Computed values

## ZrSnSe₄ (#36), atomically thin sheet, 1 layer
GW (G₀W₀@r²SCAN) results
theoretical band gap: 2.05 eV

## Hf₈C₄N (#166)
DFT-LDA results
theoretical band gap: 0.00 eV

## Y₂Pd₆Sb₃(101̄0) (#189), 6.6 Å film
DFT (PBEsol) results
theoretical band gap: 0.00 eV

## β-cristobalite-type GeO₂(1 1 0) (#122), 7.2 Å film
PBE0@PBE results
theoretical band gap: 5.02 eV
expt.: bulk GeO2 (rutile, P42/mnm): band gap 4.6 eV (single crystal, spectroscopic ellipsometry)

## TiPd₂(0 0 1) (#139), 4.3 Å film
DFT (PBEsol) results
theoretical band gap: 0.00 eV

## SrAgTeF (#129)
HSE06 hybrid DFT results
theoretical band gap: 2.20 eV

## ordered Hf₀.₂₅Ti₁.₇₅N (#44)
HSE06 hybrid DFT results
theoretical band gap: 0.00 eV

## Ag₂SnS₂Te(1 0 0) (#36), 12.3 Å film
DFT-LDA results
theoretical band gap: 1.04 eV

## LaCu₂SnSb, (110) thin film, about 9 Å thick ({100} on the underlying tetragonal axes), with Zn for the outermost Cu
BLYP results
theoretical band gap: 0.00 eV

## NaTePO₅ (#2)
SCAN results
theoretical band gap: 4.17 eV
expt.: band gap 3.83 eV (powder, 298 K, UV-vis-NIR diffuse reflectance)

## ordered Cd₀.₈Zn₀.₂S(112̄0) (#160), 4.0 Å film
HISS results
theoretical band gap: 3.61 eV

## VPt2S4Te2 (C2/m)
HSE06+D3(BJ) results
theoretical band gap: 0.00 eV

## Sc₂MnMoO₆ (#146)
rSCAN results
theoretical band gap: 0.00 eV

## Pt₄Cu₃Al₃(112̄0) (#156), 8.3 Å film
HSE06 hybrid DFT results
theoretical band gap: 0.00 eV

## Sb₂Se₃, atomically thin sheet
HSE06@PBE results
theoretical band gap: 1.23 eV

## IrPtGe₂(0 1 0) (#11), 7.4 Å film
HSE06 hybrid DFT results
theoretical band gap: 0.00 eV

## InGaAl₂P₂SbAs (#8)
DFT (PBEsol) results
theoretical band gap: 0.00 eV

## CsCl-type YbIr(1 1 0), 9.3 Å film
DFT (PBEsol) results
theoretical band gap: 0.00 eV

## 1T-PdSe₂(112̄0) (#164), 3.8 Å film
HISS results
remark: doubtful
theoretical band gap: 0.28 eV
expt.: bulk PdSe2 (distorted pyrite-type orthorhombic, Pbca): band gap 0.4 eV

## SrCuSn₂, (001) thin film, about 9 Å thick, with Ge for the outermost Sn
HSE06 hybrid DFT results
theoretical band gap: 0.00 eV

## ordered Mg₀.₅Zn₀.₅Ag (#123)
r2SCAN meta-GGA results
theoretical band gap: 0.00 eV

## MoRuAl (#107)
HSE12s results
theoretical band gap: 0.00 eV

## ZrSnS4 (Pmn21)
HLE17 results
theoretical band gap: 0.48 eV

## hcp Sn (P63/mmc), (0001) surface, 5.3 Å film
HSE12 results
theoretical band gap: 0.00 eV
expt.: bulk Sn (α (gray tin)): band gap 0.0 eV